Calculated properties

Q: What does PBE+U give for orthorhombic Cr2Gd2P5V2 (Ibam)?
A: The calculated E_CBM − E_VBM over the mesh k-points only (may exceed the true Eg, taken as 0 if below 0.1 eV) is 0.00 eV.

Task: estimate the DFT-PBEsol result for monoclinic CoRuSi2 (P2_1) (-4.5% biaxial strain in the (001) plane, other dimensions held).
Answer: near-Fermi-level density of states (DOS, window half-width ≈ 0.2 eV) 0.679 states/eV per atom, energy difference ΔE with respect to the unstrained lattice 87.62 meV/atom and half-trace of the in-plane stress tensor (compression negative) -30.55 GPa

Q: What does DFT (LDA) give for cubic Mg2Si (magnesium silicide) (Fm-3m)?
A: The calculated Eg is 0.15 eV.
When Mg2Si (Fm-3m) is measured, the band gap is 0.78 eV (antifluorite, indirect, extrapolated to 0 K, electrical measurements).

Task: estimate the rev-vdW-DF2 result for hexagonal Mo2ReS8Ti (P-6m2).
Answer: average volume per atom 18.1 Å3/atom

Task: estimate the DFT (LDA) result for monoclinic Ge3SnTe4 (Pm) (+1% biaxial strain in the (001) plane).
Answer: average volume per atom 27.7 Å3/atom

Task: estimate the PET-OMat-S (machine-learned potential) result for trigonal AlGa3In2N6 (P3m1).
Answer: single-crystal elastic constant C44 97.73 GPa, Poisson's ratio νH in the Hill approximation 0.255, speed of sound (longitudinal, polycrystalline) 6.878 km/s, vt (polycrystal) 3.946 km/s and Debye temperature derived from elastic moduli 593.6 K

Q: What does PET-OMat-S (machine-learned potential) give for monoclinic AlInN4Sc2 (C2/m)?
A: The frequency of the lowest Γ-point optical mode (negative values denote imaginary frequencies) is 143.1 cm⁻¹.

Task: estimate the DFT-r2SCAN result for orthorhombic Ge2NbSi2Ti3 (Pmmm) (at 4 GPa).
Answer: near-Fermi-level density of states (DOS, window half-width ≈ 0.2 eV) 0.526 states/eV per atom

Q: What does DFT (LDA) give for tetragonal HfSe8Zr3 (P-4m2) (at 1 GPa)?
A: The cell parameter a is 4.533 Å, the unit cell dimension c is 13.08 Å, the calculated density is 6.697 g cm⁻³ and the mean nearest-neighbor separation is 2.641 Å.

Q: What does DFT-PBE give for θ-tantalum nitride (+1.5% biaxial strain in the (0001) plane)?
A: The near-Fermi-level density of states (DOS, window half-width ≈ 0.2 eV) is 0.036 states/eV per atom.

Q: What does HSE06@PBE give for HgZn3S4 (P-4m2) (-2.4% biaxial strain in the (001) plane)?
A: The calculated Eg is 2.24 eV.

Q: What does DFT-PBE give for tetragonal Cu2GeLi4Sb (P-4m2) (+2.4% biaxial strain in the (100) plane)?
A: The average volume per atom is 15.1 Å3/atom.

Task: estimate the SevenNet-l3i5 (machine-learned potential) result for tetragonal NiPtRu2 (P4/mmm).
Answer: single-crystal elastic constant C44 95.79 GPa, Poisson's ratio νH in the Hill approximation 0.364, speed of sound (longitudinal, polycrystalline) 4.830 km/s, vt (polycrystal) 2.235 km/s and Debye temperature derived from elastic moduli 313.3 K

Q: What does DFT-r2SCAN give for tetragonal WO2 (tungsten dioxide) (I4_1/amd)?
A: The average volume per atom is 10.8 Å3/atom.
In the lab, WO2 (P21/c) shows a volume of 11.09 Å³/atom (diffraction).

Task: estimate the DFT-PBEsol result for trigonal Ge4Pb3Sn (P3m1) (remark: doubtful: it includes the strain energy of another functional's geometry).
Answer: ΔEf 0.26 eV atom⁻¹

Q: What does DFT-r2SCAN give for orthorhombic Si8Ti7Zr (Amm2) (remark: doubtful: it includes the strain energy of another functional's geometry)?
A: The ΔEf is -0.51 eV atom⁻¹.

Q: What does DFT-r2SCAN give for PbSiBi2 (P3m1)?
A: The near-Fermi-level density of states (DOS, window half-width ≈ 0.2 eV) is 0.235 states/eV per atom and the mean carrier speed at the Fermi energy is 7.111 10⁵ m/s.

Q: What does Tersoff (force field) give for monoclinic GeSi (Cm) (-2% biaxial strain in the (010) plane)?
A: The average volume per atom is 20.7 Å3/atom.

Q: What does DFT (LDA) give for SrHfO3 (Imma)?
A: The calculated lowest direct band-gap energy E_dir is 3.882 eV.
As measured, SrHfO3 (Pnma) has a band gap of 6.1 eV (film, spectroscopic ellipsometry).

Task: estimate the PET-MAD-S 1.6 (machine-learned potential) result for C15 Ir2Y (Fd-3m) (-1% biaxial strain in the (001) plane).
Answer: average volume per atom 17.8 Å3/atom
In the lab, unstrained Ir2Y (Fd-3m) shows a volume of 17.58 Å³/atom (diffraction).

Q: What does PBE+D3(BJ) give for monoclinic PtTe4V (P2/m) (-2% biaxial strain in the (001) plane)?
A: The near-Fermi-level density of states (DOS, window half-width ≈ 0.2 eV) is 0.534 states/eV per atom, the spin polarization ratio near the Fermi energy is 40.06 %, the highest spin moment of any atom is 1.533 μB, the energy difference ΔE with respect to the unstrained lattice is 4.305 meV/atom and the half-trace of the in-plane stress tensor (compression negative) is -1.377 GPa.

Task: estimate the HSE06@PBE result for trigonal Mo2SeTe3 (P3m1).
Answer: calculated lowest direct band-gap energy E_dir 1.369 eV

Q: What does DFT-PBE give for Pb3Mg3Sb2WO14 (P321)?
A: The average electron effective mass is 1.01 mₑ.

Task: estimate the PET-MAD-S 1.6 (machine-learned potential) result for cubic AuBiPd2 (Fm-3m).
Answer: ΔEf -0.19 eV atom⁻¹

Task: estimate the B3PW91 result for monoclinic S3Sn2Te (C2).
Answer: calculated Eg 2.71 eV

Task: estimate the PBE+D3(BJ) result for rhombohedral Bi2SeTe2 (R3m).
Answer: average volume per atom 31.6 Å3/atom

Task: estimate the LAK result for hexagonal Mn2Sb (dimanganese antimonide) (P-62m).
Answer: magnetization M 2.29 Bohr magnetons per atom
Experimentally, Mn2Sb (P4/nmm) has a saturation moment per atom of 0.553 μB (polycrystal, SQUID magnetometry).

Task: estimate the HSE06@PBE result for tetragonal Ga2InN3 (I-4m2).
Answer: calculated Eg 1.76 eV

Q: What does DFT-PBE give for monoclinic NbO8TiV2 (Pm) (+2.25% shear strain between [010] and [100])?
A: The calculated Eg is 0.00 eV.

Q: What does DFT-r2SCAN give for cubic CuPtSb (F-43m)?
A: The bulk modulus B0 is 134 GPa.

Q: What does DFT-PBEsol give for Cd6ZnSeTe6 (Cm) (remark: doubtful: it includes the strain energy of another functional's geometry)?
A: The ΔEf is -0.39 eV atom⁻¹.

Task: estimate the DFT (LDA) result for orthorhombic AgInOSe (Pmm2) (at 2 GPa).
Answer: near-Fermi-level density of states (DOS, window half-width ≈ 0.2 eV) 0.329 states/eV per atom